{"compound": "tetragonal PbCd2Sn2S5", "space_group": "I4/mmm, no. 139", "method": "PBE", "a [Å]": 4.110, "unit cell dimension c [Å]": 28.30, "mass density [g/cc]": 5.766, "mean distance to the closest neighbouring atom [Å]": 2.721, "mean nearest-neighbour (NN) distance of cadmium for a coordination number of 6 [Å]": 2.820}
{"compound": "hexagonal Gd2O3", "space_group": "P-3m1", "system": "N substituting for O (4-fold site), 16.7% N", "method": "LDA", "a [Å]": 3.687, "unit cell dimension c [Å]": 5.737, "average distance from the dopant site to its 4 nearest neighbors [Å]": 2.235, "relative variation of the volume per atom [%]": 0.220}
{"compound": "rhombohedral GaYO3", "space_group": "R-3c, no. 167", "method": "r2SCAN", "a [Å]": 5.425, "unit cell dimension c [Å]": 12.89, "mass density [g/cc]": 6.264, "mean distance to the closest neighbouring atom [Å]": 2.014, "mean nearest-neighbour (NN) distance of yttrium for a coordination number of 3 [Å]": 2.216}
{"compound": "rock-salt HfN", "space_group": "Fm-3m, no. 225", "experimental value": "a = 4.525 Å, density 13.84 g/cm³ (cubic, theoretical)", "method": "PBE", "a [Å]": 4.549, "mass density [g/cc]": 13.58, "mean distance to the closest neighbouring atom [Å]": 2.275, "mean nearest-neighbour (NN) distance of nitrogen for a coordination number of 6 [Å]": 2.275}
{"compound": "monoclinic HfZrO4", "space_group": "Pc, no. 7", "method": "PBEsol", "a [Å]": 5.044, "b-axis lattice constant [Å]": 5.022, "unit cell dimension c [Å]": 5.228, "mass density [g/cc]": 8.368, "mean distance to the closest neighbouring atom [Å]": 2.056, "conventional unit cell angle β [degrees]": 90.15}
{"compound": "LaPd2Ge2", "space_group": "I4/mmm", "experimental value": "a = 4.338, c = 10.063 Å (CeAl2Ga2 type)", "method": "r2SCAN", "a [Å]": 4.384, "unit cell dimension c [Å]": 10.13}
{"compound": "Pt2PdNiSi4", "space_group": "Pm", "method": "PBEsol", "a [Å]": 5.426, "b-axis lattice constant [Å]": 3.519, "unit cell dimension c [Å]": 5.894, "conventional unit cell angle β [degrees]": 90.12}
{"compound": "tetragonal InB2P2As", "space_group": "I-4m2, no. 119", "method": "PBEsol", "a [Å]": 3.488, "unit cell dimension c [Å]": 15.90}
{"compound": "Cd2SnO4", "space_group": "Pbam", "experimental value": "a = 5.546, b = 9.888, c = 3.193 Å (diffraction, on the paper's own axes)", "method": "r2SCAN", "a [Å]": 5.606, "b-axis lattice constant [Å]": 9.967, "unit cell dimension c [Å]": 3.209}
{"compound": "orthorhombic CoNi3Si8", "space_group": "Cmmm, no. 65", "method": "PBEsol", "a [Å]": 7.577, "b-axis lattice constant [Å]": 10.70, "unit cell dimension c [Å]": 3.787}
{"compound": "orthorhombic TiSi", "space_group": "Cmmm, no. 65", "system": "Sc substitutional on Ti, 1 of 16 replaced", "method": "PBE", "a [Å]": 3.669, "b-axis lattice constant [Å]": 4.217, "unit cell dimension c [Å]": 3.817, "average distance from the dopant site to its 12 nearest neighbors [Å]": 2.825, "relative variation of the volume per atom [%]": 1.199}
{"compound": "cubic CsAlO2", "space_group": "Fd-3m, no. 227", "system": "Zn substitutional on Al, 1 of 8 replaced", "method": "PBE", "a [Å]": 8.259, "average distance from the dopant site to its 4 nearest neighbors [Å]": 1.953, "relative variation of the volume per atom [%]": 1.927}
{"compound": "trigonal SnSi2Ge3", "space_group": "P3m1, no. 156", "system": "In substitutional on Sn (site 1 of 2), 1 of 8 replaced", "method": "r2SCAN", "a [Å]": 4.033, "unit cell dimension c [Å]": 20.16, "average distance from the dopant site to its 4 nearest neighbors [Å]": 2.567, "relative variation of the volume per atom [%]": -0.156}
{"compound": "Ti2Pt3Se10", "space_group": "P-3m1", "method": "PBE+D3(BJ)", "a [Å]": 3.675, "unit cell dimension c [Å]": 26.38}
{"compound": "Si4Ge3Sn", "space_group": "P3m1", "method": "PBEsol", "a [Å]": 3.971, "unit cell dimension c [Å]": 13.17, "mass density [g/cc]": 4.145, "mean distance to the closest neighbouring atom [Å]": 2.412, "mean nearest-neighbour (NN) distance of germanium for a coordination number of 4 [Å]": 2.466}
{"compound": "rhombohedral Pt3Se5S", "space_group": "R3, no. 146", "method": "PBE+D3(BJ)", "a [Å]": 6.476, "unit cell dimension c [Å]": 14.39, "mass density [g/cc]": 9.648, "mean distance to the closest neighbouring atom [Å]": 2.478, "average spacing between neighboring layers [Å]": 4.797}
{"compound": "Mo2S3Se", "space_group": "P-3m1", "method": "r2SCAN+D3(BJ)", "a [Å]": 3.201, "unit cell dimension c [Å]": 24.99}
{"compound": "AuSn", "space_group": "Cmcm", "system": "under -1.5% of biaxial strain in the (11-20) plane", "method": "PBEsol", "a [Å]": 4.442, "b-axis lattice constant [Å]": 7.397, "unit cell dimension c [Å]": 5.451}
{"compound": "trigonal SiSn", "space_group": "P3m1, no. 156", "method": "PBE", "a [Å]": 4.256, "unit cell dimension c [Å]": 10.64, "mass density [g/cc]": 4.380, "mean distance to the closest neighbouring atom [Å]": 2.586, "minimum interatomic distance excluding H atoms [Å]": 2.539}
{"compound": "trigonal CaV2As2", "space_group": "P-3m1, no. 164", "method": "PBE", "a [Å]": 3.948, "unit cell dimension c [Å]": 7.310, "mass density [g/cc]": 4.911, "mean distance to the closest neighbouring atom [Å]": 2.588, "shortest interatomic distance [Å]": 2.493}
{"compound": "monoclinic LuInO3", "space_group": "C2/m, no. 12", "experimental value": "LuInO3 (P63cm): density 8.3 g/cm³", "method": "PBE", "a [Å]": 12.15, "b-axis lattice constant [Å]": 3.339, "unit cell dimension c [Å]": 7.131, "mass density [g/cc]": 8.069, "mean distance to the closest neighbouring atom [Å]": 2.132, "conventional unit cell angle β [degrees]": 106.1}
{"compound": "Al2AsSb", "space_group": "P3m1", "method": "PBEsol", "a [Å]": 4.176, "unit cell dimension c [Å]": 6.889, "mass density [g/cc]": 4.000, "mean distance to the closest neighbouring atom [Å]": 2.520, "mean nearest-neighbour (NN) distance of arsenic for a coordination number of 4 [Å]": 2.510}
{"compound": "Ga2AsSb", "space_group": "P3m1", "system": "S substituting for As (site 3 of 3), 1 in 9", "method": "PBEsol", "a [Å]": 4.170, "unit cell dimension c [Å]": 20.44, "average distance from the dopant site to its 4 nearest neighbors [Å]": 2.519, "relative variation of the volume per atom [%]": 0.223}
{"compound": "B2 FeCo", "system": "Mn substitutional on Fe, 1 of 16 replaced", "method": "PBEsol", "a [Å]": 2.801, "average distance from the dopant site to its 8 nearest neighbors [Å]": 2.441, "relative variation of the volume per atom [%]": 0.230}
{"compound": "monoclinic InGaO3", "space_group": "C2/m", "method": "PBE", "a [Å]": 13.21, "b-axis lattice constant [Å]": 3.264, "unit cell dimension c [Å]": 6.086}
{"compound": "tetragonal SrPbTi2O6", "space_group": "P4mm, no. 99", "system": "Ta substitutional on Ti, doped with 25% tantalum", "method": "PBE", "a [Å]": 5.649, "unit cell dimension c [Å]": 3.999, "average distance from the dopant site to its 5 nearest neighbors [Å]": 1.995}
{"compound": "alpha-Ga", "system": "Pb substitutional, 6.25% Pb doping, +2.4% biaxial strain in the (100) plane", "method": "PBE", "a [Å]": 4.715, "b-axis lattice constant [Å]": 7.944, "unit cell dimension c [Å]": 4.685, "average distance from the dopant site to its 7 nearest neighbors [Å]": 3.006, "relative variation of the volume per atom [%]": 4.635}
{"compound": "wurtzite SiC", "system": "Sb substitutional on Si, 5.56% Sb doping, -0.75% biaxial strain in the (0001) plane", "method": "PBEsol", "a [Å]": 3.052, "unit cell dimension c [Å]": 5.135, "average distance from the dopant site to its 4 nearest neighbors [Å]": 2.055, "relative variation of the volume per atom [%]": 1.260}
{"compound": "orthorhombic InAl3AsPSb2", "space_group": "Pmm2, no. 25", "method": "r2SCAN", "a [Å]": 4.238, "b-axis lattice constant [Å]": 8.410, "unit cell dimension c [Å]": 5.984}
{"compound": "TiNiSi2", "space_group": "P4/mmm", "system": "Pd substituting for Ni, 25% Pd", "method": "LDA", "a [Å]": 3.806, "unit cell dimension c [Å]": 3.466, "average distance from the dopant site to its 12 nearest neighbors [Å]": 2.670, "relative variation of the volume per atom [%]": 3.085}
{"compound": "chalcopyrite AgGaS2", "experimental value": "a = 5.763, c = 10.313 Å (chalcopyrite, single crystal, 298 K, single-crystal x-ray diffraction), density 4.72 g/cm³ (chalcopyrite, X-ray)", "method": "LDA", "a [Å]": 5.590, "unit cell dimension c [Å]": 10.50, "mass density [g/cc]": 4.892, "mean distance to the closest neighbouring atom [Å]": 2.332, "shortest interatomic distance [Å]": 2.287}
{"compound": "TiWAgCu2", "space_group": "I4mm", "method": "r2SCAN", "a [Å]": 2.730, "unit cell dimension c [Å]": 19.42, "mass density [g/cc]": 10.71, "mean distance to the closest neighbouring atom [Å]": 2.687, "shortest interatomic distance [Å]": 2.673}